MACE-MPA-0 (machine-learned potential) predicts that Cr4MnCdSe8 (F-43m) has a volume of 22.5 Å³ per atom.
MACE-MPA-0 (machine-learned potential) gives Pb2ScLiO6 (R3) ([11-20] axis strained uniaxially by -0.8%) a volume of 13.1 Å³ per atom.
As measured, Ta2O5 (Pmmm) has a volume of 12.73 Å³/atom (diffraction). SevenNet-0+D3(BJ) (machine-learned potential) gives Ta2O5 (Cmmm) (started as Cmmm) a volume of 14.0 Å³ per atom.
r2SCAN predicts that BeNa2SnS4 (I-4) has a volume of 22.5 Å³ per atom.
r2SCAN gives GaZnTi2 (P4/mmm) a volume of 15.3 Å³ per atom.
r2SCAN+D3(BJ)-ATM gives BiScSr2O6 (R-3) a volume of 13.7 Å³ per atom.
r2SCAN+rVV10 predicts that Si5C (P3m1) has a volume of 16.7 Å³ per atom.
AM05 predicts that Pb4HgS2Se3 (R3m) has a volume of 35.4 Å³ per atom.
HSEsol gives YZn2 (Imma) a volume of 19.6 Å³ per atom.
Experiment gives InP (F-43m) a volume of 25.41 Å³/atom (diffraction). GFN1-xTB (tight binding) gives wurtzite InP (P63mc) a volume of 26.7 Å³ per atom.
PBEsol predicts that Pd5ScP (P4/mmm) has a volume of 15.0 Å³ per atom.
r2SCAN predicts that BiAl4InSb4 (Cm) has a volume of 31.0 Å³ per atom.
r2SCAN+D3(BJ) predicts that ordered Sr0.5Ca0.5 (R-3m) has a volume of 48.6 Å³ per atom.
rMS-RPBEl predicts that L12 PtCu3 has a volume of 12.5 Å³ per atom.
r2SCAN+SOC gives ZnSiP2 (P-4m2) a volume of 18.9 Å³ per atom.
PET-OMat-S (machine-learned potential) predicts that InZr8 (I4/mmm) has a volume of 23.0 Å³ per atom.
PET-OMAD-S (machine-learned potential) predicts that CrW3 (Pm-3n) has a volume of 14.9 Å³ per atom.
Experimentally, SnCu3 (Cmcm) has a volume of 14.29 Å³/atom (293 K, diffraction). r2SCAN gives SnCu3 (I4/mmm) a volume of 14.0 Å³ per atom.
PET-OMAD-S (machine-learned potential) predicts that ordered Ba0.25Sr0.5Ca0.25Se (Cmmm) (under biaxial strain of +0.75% in the (010) plane) has a volume of 30.3 Å³ per atom.
PET-MAD-S 1.6 (machine-learned potential) gives CaRbCsFI3 (Imm2) a volume of 40.0 Å³ per atom.
MACE-MPA-0 (machine-learned potential) predicts that Al2Ti2Zr (P4/mbm) has a volume of 17.6 Å³ per atom.
r2SCAN+D3(BJ) gives BiBaPO6 (P312) a volume of 14.5 Å³ per atom.
When Bi2YO4Br (P4/mmm) is measured, the volume is 17.10 Å³/atom (diffraction). PET-MAD-S 1.6 (machine-learned potential) gives Bi2YO4Br (P4/mmm) a volume of 17.4 Å³ per atom.
Measurements on unstrained HgS (P3221) find a volume of 23.55 Å³/atom (diffraction). r2SCAN+D3(BJ) gives alpha-HgS (under biaxial strain of +3% in the (0001) plane) a volume of 25.1 Å³ per atom.